According to DFT-HSE06, AcPTe (P2_1/m) has a calculated least direct gap of 1.09 eV, a density of 6.92 g/cm³ and an energy above competing phases of 51 meV/atom.
According to DFT-HSE06, CsFeO2 (Ima2) has a calculated least direct gap of 4.85 eV and a density of 4.89 g/cm³.
According to PBE0, CaF4Pb (I4_1/amd) has a calculated least direct gap of 7.04 eV and a density of 5.76 g/cm³.
According to r²SCANh, K2LiLuP2 (P-4m2) has a calculated least direct gap of 3.10 eV, a density of 3.44 g/cm³ and an energy above competing phases of -23 meV/atom.
According to DFT-HSE06, CaBr2 (C2/c) has a calculated least direct gap of 5.93 eV.
According to r²SCAN+U, Br2CrF2K (C2/c) has a calculated least direct gap of 2.59 eV.
According to DFT-HSE06, Mg3BN3 (magnesium boronitride) (P4/mmm) has a calculated least direct gap of 1.50 eV.
At the DFT-HSE06 level, calcite-type manganous carbonate shows a calculated least direct gap of 5.53 eV.
At the DFT-HSE06 level, PbThF6 (I41/a) shows a calculated least direct gap of 6.36 eV.
According to DFT-HSE06, ordered Hf0.5Zr0.5I3 (Pmm2) has a calculated least direct gap of 0.39 eV.
At the DFT-HSE06 level, F4KMo (C2/c) shows a calculated least direct gap of 3.74 eV and a density of 3.49 g/cm³.
According to HSEsol, tetragonal thallium monoselenide has a calculated least direct gap of 0.96 eV, a calculated band gap with spin-orbit coupling of 0.44 eV, a density of 8.50 g/cm³ and an energy above competing phases of -29 meV/atom. In the lab, TlSe (I4/mcm) shows a smallest direct gap of 1.05 eV (along c, polarised optical measurement), a band gap of 0.74 eV (298 K) and a density of 8.15 g/cm³ (tetragonal).
At the DFT-HSE06 level, PbFCl-type lanthanum oxide chloride shows a calculated least direct gap of 5.71 eV.
According to DFT-HSE06, Mg2MnH7 (P-42m) has a calculated least direct gap of 3.01 eV.
According to HSEsol, La2BrCl2 (C2/m) has a calculated least direct gap of 0.83 eV and a density of 4.34 g/cm³.
At the DFT-HSE06 level, BiCs2PPd (Ama2) shows a calculated least direct gap of 1.41 eV.
According to DFT-PBE, ordered Rb0.5Na0.5FeO2 (Pc) has a calculated least direct gap of 1.70 eV.
At the DFT-PBE level, K2MgSe4Ti (Fddd) shows a calculated least direct gap of 1.61 eV.
At the HSE06+D3 level, Al4P2SSi (I-42m) shows a calculated least direct gap of 2.15 eV, a density of 2.34 g/cm³ and an energy above competing phases of 74 meV/atom.
At the DFT-HSE06 level, LiAlO2 (lithium aluminium oxide) (P6_3mc) shows a calculated least direct gap of 8.32 eV.
At the DFT-HSE06 level, RbLu2TaO6 (P21/m) shows a calculated least direct gap of 4.66 eV.
According to DFT-PBE, Pr2O2Se (praseodymium oxyselenide) (P-3m1) (remark: 4f levels left out) has a calculated least direct gap of 2.75 eV.
At the DFT-HSE06 level, HgBF4 (C2) shows a calculated least direct gap of 4.29 eV.
At the DFT-HSE06 level, kalicinite (potassium acid carbonate) shows a calculated least direct gap of 7.20 eV.
At the DFT-HSE06 level, Ba2HfGeO6 (Fm-3m) shows a calculated least direct gap of 5.96 eV, a calculated band gap with spin-orbit coupling of 5.90 eV, a density of 7.92 g/cm³ and an energy above competing phases of 72 meV/atom.
According to DFT-r2SCAN, BeLi4N2 (Cm) has a calculated least direct gap of 1.89 eV.
According to DFT-HSE06, LiZnVO4 (I212121) has a calculated least direct gap of 4.84 eV.
According to DFT-HSE06, ordered LiSr0.5Ca0.5H3 (R32) has a calculated least direct gap of 3.01 eV.
According to DFT-r2SCAN, BaSrHf2O6 (Imm2) has a calculated least direct gap of 4.53 eV.
According to DFT-HSE06, B3KSi (Cm) has a calculated least direct gap of 2.94 eV.
At the r²SCANh level, rhombohedral yttrium oxide fluoride (R-3m) shows a calculated least direct gap of 6.38 eV, a density of 5.26 g/cm³ and an energy above competing phases of -29 meV/atom. When it is measured, the band gap is 7.2 eV (powder) and the density is 5.23 g/cm³ (rhombohedral, powder, X-ray density, X-ray diffraction).
According to DFT-HSE06, F3OPa (R3m) has a calculated least direct gap of 5.39 eV.